First-principles data

rubidium hydrosulfide in Cmcm by HSE06 -> computed band gap 4.19 eV
NaAlHf2O6 in R3 by PBEsol -> VRH shear modulus G 85.93 GPa, VRH Young's modulus 218.2 GPa, C11 291.0 GPa, C12 122.5 GPa, C13 88.48 GPa, C33 250.9 GPa
Ca4Po3Te in Pm-3m, +3.6% biaxial strain in the (001) plane by r2SCAN+D3(BJ)-ATM -> E_strain 23.09 meV/atom, average of the two in-plane principal stresses (tension taken as positive) 2.776 GPa
AuCa2P in Fm-3m by LDA -> VRH shear modulus G 38.22 GPa, VRH Young's modulus 96.54 GPa, C11 140.7 GPa, C12 31.53 GPa, C44 30.00 GPa
cesium nitrate in R3m by rMS-RPBEl -> average electron effective mass 3.08 mₑ
Hf2ZrCN2 in P3m1 by r2SCAN+SOC -> computed band gap 0.00 eV
In2GaP2Sb in P1 by PBEsol -> computed band gap 0.00 eV
silver aluminum telluride in R-3m by PBEsol -> formation energy per atom -0.21 eV/atom
NiYB2 in Amm2, at 4 GPa by MACE-MPA-0 (machine-learned potential) -> V/N 13.2 Å3/atom
Sc4P3Se in Pm-3m by PBEsol -> bulk modulus B 103 GPa
Sn2AuSb in R-3m, +2% biaxial strain in the (0001) plane by PBEsol (remark: without LO-TO splitting) -> highest Γ-point phonon frequency 121 1/cm
CaCuIn2 in Cmcm, at 1 GPa by PET-OMat-S (machine-learned potential) -> V/N 22.3 Å3/atom; vs experiment: CaCuIn2 (Cmcm) at ambient pressure: volume 22.09 Å³/atom (diffraction)
GaIn2F5 in I4mm, -1% uniaxial strain along [110] by r2SCAN+rVV10 -> E_strain 0.060 meV/atom, uniaxial tensile stress (negative in compression) -0.100 GPa
AlGaSrS4 in P4/nbm by r2SCAN -> reciprocal of the direction-averaged inverse hole effective mass 0.915 mₑ, maximum zone-centre vibrational frequency of the computational cell 469.1 1/cm
GaV2C MAX phase, +3.6% uniaxial strain along [11-20] by HISS -> computed band gap 0.00 eV
TlRb2I3 in Immm by LAK (remark: doubtful) -> average electron effective mass 0.49 mₑ
Na2Tl3Br5 in C2/m by HSE06 -> computed band gap 3.33 eV
AuPtAl2Ba in I4mm by rVV10 -> N(E) within ~0.2 eV of EF 0.583 states/eV per atom
ordered Ga0.75Al0.25As0.75Sb0.25 in Amm2 by HSE06 -> polycrystalline longitudinal elastic wave velocity vl 5.011 km s⁻¹, vt (polycrystal) 2.938 km s⁻¹, Debye temperature from elastic wave velocities 334.4 K
AuScO2 in P63/mmc, +1% biaxial strain in the (0001) plane by AM05 -> average electron effective mass 0.60 mₑ
CsCl-type cesium hydride by AFQMC -> cohesive energy per atom 1.829 eV/atom; vs experiment: CsH (Fm-3m): cohesive energy 82 kcal/mol, or 1.78 eV per atom
chalcopyrite cadmium germanium arsenide by r2SCAN -> V/N 25.3 Å3/atom
D019 GaFe3, -0.8% uniaxial strain along [0001] by PET-OMat-S (machine-learned potential) (remark: without LO-TO splitting) -> highest Γ-point phonon frequency 283 1/cm
Al2InTe3 in C2/m by HSE06+D3(BJ) -> average electron effective mass 0.33 mₑ